DFT results

At the r2SCAN level, TbScB4 (P6/mmm) shows a resistivity at 300 K of 13 μΩ cm. According to r2SCAN, Ru3OsSi4 (Im-3m) has a resistivity at 300 K of 4 μΩ cm. According to r2SCAN, CsCu4S3 (P4/mmm) has a resistivity at 300 K of 100 μΩ cm. In experiments on ZrSiS (P4/nmm), the resistivity is 15 μΩ cm (tetragonal layered, single crystal, in the basal plane, 300 K, electrical transport). According to r2SCAN, ZrSiS (#129) has a resistivity at 300 K of 19 μΩ cm. According to PBEsol, CsPt9CuSiAs2 (#38) has a resistivity at 300 K of 35 μΩ cm. Experimentally, PtGe2 (Pnnm) has a resistivity of 28.2 μΩ cm. According to r2SCAN, PtGe2 (#58) has a resistivity at 300 K of 28 μΩ cm. At the r2SCAN level, DyAlB4 (#65) shows a resistivity at 300 K of 11 μΩ cm. At the r2SCAN level, Li2PdAg2 (#139) shows a resistivity at 300 K of 5 μΩ cm. According to r2SCAN, ZnGaAl (P3m1) has a resistivity at 300 K of 6 μΩ cm. At the r2SCAN level, LiCaYPd2 (#62) shows a resistivity at 300 K of 36 μΩ cm. At the PBEsol level, HfZrO (P31m) shows a resistivity at 300 K of 43 μΩ cm. According to r2SCAN, Hf4Si3AsTe4 (#111) has a resistivity at 300 K of 18 μΩ cm. At the r2SCAN level, ScMgAu2 (P4/mmm) shows a resistivity at 300 K of 14 μΩ cm. According to r2SCAN, Mg2Zr7N9 (P-3m1) has a resistivity at 300 K of 46 μΩ cm. At the PBEsol level, MgPd5Te2 (#139) shows a resistivity at 300 K of 37 μΩ cm. According to r2SCAN, AgZn7Al4 (#164) has a resistivity at 300 K of 8 μΩ cm. According to PBEsol, Ti4GeB4N (#194) has a resistivity at 300 K of 36 μΩ cm. According to PBEsol, Ti5ReOs4 (#166) has a resistivity at 300 K of 5 μΩ cm. At the r2SCAN level, LiSc2Zn4Al (#123) shows a resistivity at 300 K of 15 μΩ cm. According to r2SCAN, ordered Na0.5Li0.5C6 (#71) has a resistivity at 300 K of 5 μΩ cm. At the r2SCAN level, cubic YSn3 shows a resistivity at 300 K of 28 μΩ cm. At the r2SCAN level, Mg2PtHg (#225) shows a resistivity at 300 K of 9 μΩ cm. According to r2SCAN, Ni3PdSi4 (P21/m) has a resistivity at 300 K of 14 μΩ cm. According to r2SCAN, LiHfCdB3 (#164) has a resistivity at 300 K of 20 μΩ cm. According to r2SCAN, DyCuZnGa2 (#107) has a resistivity at 300 K of 15 μΩ cm. According to r2SCAN, Ti5CdB8 (#187) has a resistivity at 300 K of 13 μΩ cm. At the r2SCAN level, ordered Mg0.5Cd0.5In (#123) shows a resistivity at 300 K of 8 μΩ cm. According to r2SCAN, ScTiNbB6 (#183) has a resistivity at 300 K of 11 μΩ cm. According to r2SCAN, ScZrCN (#160) has a resistivity at 300 K of 44 μΩ cm. According to r2SCAN, Ti3BeB5 (#155) has a resistivity at 300 K of 7 μΩ cm. According to r2SCAN, Cu3Sn4 (#166) has a resistivity at 300 K of 9 μΩ cm. Experiment gives HfB2 (P6/mmm) a resistivity of 9 μΩ cm (hexagonal). At the r2SCAN level, hexagonal HfB2 shows a resistivity at 300 K of 5 μΩ cm.